crystal	space group	case	functional	remark	result	experimental value
rhombohedral Be2KBO3F2	R32	neutral vacancy on the F sublattice (VF), supercell of 36 atoms	HSE06@PBE	-	theoretical widest gap near the Fermi level 5.716 eV; theoretical gap between filled and empty levels 1.386 eV; net spin moment of the cell 1 μB; largest spin moment on one atom 0.067 μB	undoped Be2KBO3F2 (R32): optical gap 9.7 eV (7 K, lowest)
wurtzite InN	P63mc	neutral In vacancy, 36-atom cell	DFT (PBEsol)	-	mean outward shift of the defect site's first shell of neighbours 0.223 Å; largest shift of a host atom 0.296 Å	-
orthorhombic Ga2NbTi(110)	Pmmm	11.4 Å thin film	DFT (PBE)	doubtful: it includes the strain energy of another functional's geometry	surface energy 1.46 J/m²	-
orthorhombic potassium triselenide	Cmc2_1	-	PET-MAD-S 1.6 (machine-learned potential)	-	volume 31.1 Å³ per atom	volume 30.89 Å³/atom (diffraction)
rhombohedral AlGaNAs(11-20)	R3m	3.5 Å thin film	PET-OMat-S (machine-learned potential)	-	surface energy 0.13 J/m²	-
orthorhombic Nb2Ti3N5(001)	Immm	22.8 Å thin film	LDA (VWN)	-	density of states within about 0.2 eV of the Fermi level 0.461 states/eV per atom	-
monoclinic ordered AgAl0.5Ga0.5AsI(100)	C2	6.1 Å thin film	DFT (PBEsol)	-	mean distance to the nearest neighbour 2.523 Å; distance between the film's outermost nuclei 5.891 Å; shortest distance between two atoms 2.371 Å	-
tetragonal ordered Cs0.5Na0.5Au	P4/mmm	-	revPBE	-	theoretical band gap 0.00 eV	-
ZrHf2TaNbN5	Imm2	-	DFT (r2SCAN)	doubtful: it includes the strain energy of another functional's geometry	formation energy -1.56 eV per atom	-
monoclinic In6Se5S	Cm	-	r2SCAN+rVV10	-	formation energy -0.67 eV per atom	-
tetragonal ordered Hf0.5Zr0.5N	P4/mmm	-	DFT (PBE)	-	density of states within about 0.2 eV of the Fermi level 0.311 states/eV per atom; mean Fermi velocity 10.17 10⁵ m/s	-
monoclinic H4FeMnO4	P2/m	Ga substitutional on Mn (GaMn), substituted fraction x = 1/4	DFT (LDA)	not the ground state; doubtful: it includes the strain energy of another functional's geometry	substitution energy -0.55 eV	-
GeCrTe3	-	neutral Te-on-Cr antisite (TeCr) in a sheet, supercell of 30 atoms	hybrid DFT (HSE06)	-	ionization energy 4.27 eV	-
tetragonal ordered Ga0.8Al0.2As	I-4	neutral vacancy on the As sublattice (VAs) (next to 4 Ga), 40-atom cell, chemical potentials of the pure elements	AM05	doubtful: it includes the strain energy of another functional's geometry	formation energy 3.40 eV	-
monoclinic SnVS4	C2/m	-	PBE+D3(BJ)	-	mean spacing of the layers 5.422 Å	-
orthorhombic ordered Zr0.5Ti0.5Si	Pmn2_1	-	PET-MAD-S 1.6 (machine-learned potential)	without LO-TO splitting	highest zone-center phonon 418 cm⁻¹	-
Ba2SnPbS4	P21	-	PET-OMat-S (machine-learned potential)	-	transverse speed of sound in a polycrystal 1.681 km/s; elastic Debye temperature 176.2 K	-
MoSe2	-	Fe substituting for Mo in a sheet, 25% Fe	DFT (PBE)	-	electron affinity 4.66 eV	-
cubic nickel disilicide(110)	Fm-3m	5.8 Å thin film	DFT (PBE)	-	surface energy 1.26 J/m²	-
β-silicon nitride	-	-	PBE0	-	theoretical widest gap near the Fermi level 6.555 eV; theoretical gap between filled and empty levels 6.555 eV	Si3N4 (amorphous): band gap 5.0 eV (stoichiometric)
trigonal Pb2Mo	P3_112	In substitutional on Pb (InPb), substituted fraction x = 1/18	DFT (PBEsol)	-	lattice constant a 5.418 Å; lattice constant c 7.556 Å; mean distance from the doped site to its 14 nearest neighbours 3.230 Å; change in volume per atom -0.886 %	-
ZrTaN	-	(100)-oriented slab, roughly 8 Å in thickness, outermost Zr sites occupied by Hf	AM05	-	density of states within about 0.2 eV of the Fermi level 0.802 states/eV per atom	-
monoclinic ordered Hf0.5Ti0.5SeTe	Pm	As substitutional on Te (AsTe) (next to 1 Hf and 2 Ti), substituted fraction x = 1/8	r2SCAN+D3(BJ)	-	substitution energy 0.90 eV	-
cubic ordered Mg0.75Zn0.25O	Pm-3m	-	DFT (PBE)	-	density 4.298 g/cm³; mean distance to the nearest neighbour 2.138 Å; lattice constant a 4.275 Å; mean distance from Mg to its 6 nearest neighbours 2.138 Å; mean distance from Zn to its 6 nearest neighbours 2.138 Å	-